| compound | space group | case | experiment | method | remark | result |
|---|---|---|---|---|---|---|
| Sc2InN3 | C2/m, #12 | - | - | LDA | - | min. N–1NN distance 2.163 Å; distance from N to its farthest first-shell neighbor 2.347 Å |
| TiO2 | P6_222, #180 | - | TiO2 (anatase, I41/amd): hole mass 0.8 m_e (298 K) | PBEsol | doubtful | hole eff. mass (directional harmonic avg.) 1.656 m_0 |
| gray antimony (Sb) | - | at 4.5 GPa | Sb (rhombohedral beta-antimony, R-3m) at ambient pressure: highest zone-centre phonon 150.1 cm⁻¹ (Raman microscopy) | PET-OMat-S (machine-learned potential) | without LO-TO splitting | highest optical phonon frequency at Γ 143 cm^-1 |
| Ca2TiVO6 | P4/mmm, #123 | on the lattice of Sr2TiVO6 | - | r2SCAN | - | mean nearest-neighbour distance 2.094 Å; average of the 12 shortest interatomic distances from the Ca site 2.744 Å |
| PTaO4 | Cmmm | - | - | PET-OMAD-S (machine-learned potential) | - | volume per atom 9.5 Å3/atom |
| palmierite-type Sr3V2O8 | - | +1.2% uniaxial strain along [0001] | - | PBEsol | - | mean ε_trans -0.451 % |
| Bi3SbTe6 | - | 2D sheet | - | PBEsol | - | electron affinity χ 4.43 eV |
| B-Ta2O5 | - | - | Ta2O5 (phase not stated): formation enthalpy -2090.9 kJ/mol (298 K) | PBE | - | heat of formation -2.80 eV/atom |
| CaMg2N2 | P-3m1 | - | - | SevenNet-l3i5 (machine-learned potential) | - | volume per atom 13.4 Å3/atom |
| LuHgSn | F-43m | - | - | PBEsol | - | near-Fermi-level density of states (DOS, window half-width ≈ 0.2 eV) 0.604 states/eV per atom; average Fermi velocity 6.093 10⁵ m/s; shear modulus (VRH average) 2.14 GPa; Young's modulus (Voigt–Reuss–Hill average) 6.35 GPa; second-order elastic constant C11 68.91 GPa; second-order elastic constant C12 61.74 GPa |
| ZnTa2O6 | C2/m | at 20 GPa | ZnTa2O6 (Pbcn) at ambient pressure: volume 11.32 Å³/atom (diffraction) | MS2 | - | volume per atom 10.7 Å3/atom |
| HfSiO4 | Fmmm, #69 | - | HfSiO4 (I41/amd): formation enthalpy -2050 kJ/mol (powder, 298 K, drop solution calorimetry) | PBE | - | heat of formation -3.03 eV/atom |
| Mg2CdZnTe4 | P1, #1 | - | - | PET-OMAD-S (machine-learned potential) | - | bulk modulus 38 GPa |
| HfZrO4 | R-3m, #166 | - | - | PBE | - | electron band mass 0.91 m_0 |
| Se | C2/m | - | Se (P21/c): volume 29.25 Å³/atom (150 K, diffraction) | MACE-MPA-0 (machine-learned potential) | doubtful: it relaxed to a cell whose proportions differ from the given one's by over 8% | volume per atom 23.5 Å3/atom |
| novgorodovaite (CaCH2O3Cl) | - | -1% biaxial strain in the (001) plane | unstrained CaCH2O3Cl (C2/m): volume 11.88 Å³/atom (diffraction) | r2SCAN | - | volume per atom 11.6 Å3/atom |
| MoC | F-43m, #216 | - | - | PBEsol | - | volume per atom 12.5 Å3/atom |
| rhombohedral perovskite BiAlO3 | - | - | - | HSE06 | - | calculated direct band gap 4.013 eV |
| Ta2Mo2O11 | R-3m | +1.5% uniaxial strain along [11-20] | - | PET-OMat-S+D3(BJ) (machine-learned potential) | - | elastic strain energy 1.273 meV/atom; uniaxial stress (+ tensile, − compressive) 1.726 GPa |
| In3GaTe2Se2 | F222, #22 | +2% uniaxial strain along [001], other dimensions held | - | HSE06 | - | calculated direct band gap 0.466 eV |
| 2H-GaSb | - | on the lattice of AlSb | unstrained GaSb (F-43m): longitudinal speed of sound 4.26 km/s (298 K), transverse speed of sound 2.52 km/s, Debye temperature 265 K; unstrained GaSb (zincblende, F-43m): Poisson's ratio 0.31 | PBE | doubtful | second-order elastic constant C44 22.53 GPa; VRH Poisson's ratio 0.257; longitudinal wave velocity of the polycrystalline aggregate 3.852 km s⁻¹; isotropic aggregate V_S 2.203 km s⁻¹; θ_D^el 234.3 K |
| ScZnAlO4 | R3m | -2% biaxial strain in the (0001) plane | - | rigid-ion Morse (force field) | without LO-TO splitting | highest optical phonon frequency at Γ 817 cm^-1 |
| BN | F-43m, #216 | +3% uniaxial strain along [111] | unstrained BN (zincblende, F-43m): band gap 6.4 eV (300 K, indirect) | PBE+D4 | - | calculated bandgap energy 4.37 eV |
| InGaN2 | P3m1, #156 | - | In0.5Ga0.5N (alloy, wurtzite, P63mc): band gap 1.75 eV (film, 295 K, optical absorption) | WC | - | calculated bandgap energy 0.29 eV |
| alpha-quartz SiO2 | P3221 | +2.4% biaxial strain in the (0001) plane | unstrained SiO2 (P3121): volume 12.56 Å³/atom (diffraction) | PBEsol | - | volume per atom 13.5 Å3/atom |
| Sc2O3 | C2/m | - | Sc2O3 (body-centred cubic, Ia-3): density 3.864 g/cm³ | PBEsol | - | crystallographic density D_x 3.842 g cm⁻³; mean nearest-neighbour distance 2.028 Å; length of lattice vector a 11.81 Å; lattice parameter b 3.142 Å; c-axis lattice parameter 6.728 Å; ∠(a, c) of the conventional cell 107.4 deg |
| As2S3 | R-3m, #166 | - | - | LDA | without LO-TO splitting | highest optical phonon frequency at Γ 342 cm^-1 |
| Fe3Co2 | C2/m, #12 | +2% biaxial strain in the (010) plane | - | EAM (force field) | - | volume per atom 11.5 Å3/atom |
| Li3YBr6 | Fm-3m | - | - | r2SCAN | - | electron band mass 0.47 m_0 |
| ZrTi3O8 | C222 | +1% uniaxial strain along [010] | - | PBE | - | length of lattice vector a 5.432 Å; lattice parameter b 10.13 Å; c-axis lattice parameter 5.439 Å; crystallographic density D_x 4.027 g cm⁻³; mean nearest-neighbour distance 1.954 Å; min. Ti–1NN distance 1.924 Å |
| CsNaCoO2 | Cccm, #66 | - | - | PBE+U | - | length of lattice vector a 9.811 Å; lattice parameter b 10.36 Å; c-axis lattice parameter 6.761 Å |
| Sr2CaHf2O7 | I4mm | - | - | MACE-MPA-0+D3(BJ) (machine-learned potential) | - | volume per atom 14.4 Å3/atom |